formula; space group; case; method; result; experimental value
YCdAsO; P4/nmm; on the lattice of YZnAsO; DFT-r2SCAN; "Hill shear modulus 54.51 GPa; Hill Young's modulus E_H 141.4 GPa; second-order elastic constant C11 225.8 GPa; second-order elastic constant C12 87.86 GPa; second-order elastic constant C13 73.04 GPa"; -
ilmenite-type magnesium metagermanate; -; -; DFT-PBEsol; hole effective mass (harmonic mean over directions) 1.960 m_e; -
NaMnAs2; I4/mmm; at 1.5 GPa; DFT-PBEsol; "lattice parameter along the a axis 3.712 Å; c-axis lattice parameter 21.92 Å; density 5.009 g/cm3; average nearest-neighbor distance ⟨d_NN⟩ 2.606 Å; Na-site bond length averaged over the 8 nearest neighbours 3.059 Å"; -
chalcopyrite zinc germanium arsenide; -; at 1 GPa; MACE-MPA-0+D3(BJ) (machine-learned potential); volume per atom 22 A^3/atom; ZnGeAs2 (I-42d) at ambient pressure: volume 22.40 Å³/atom (diffraction)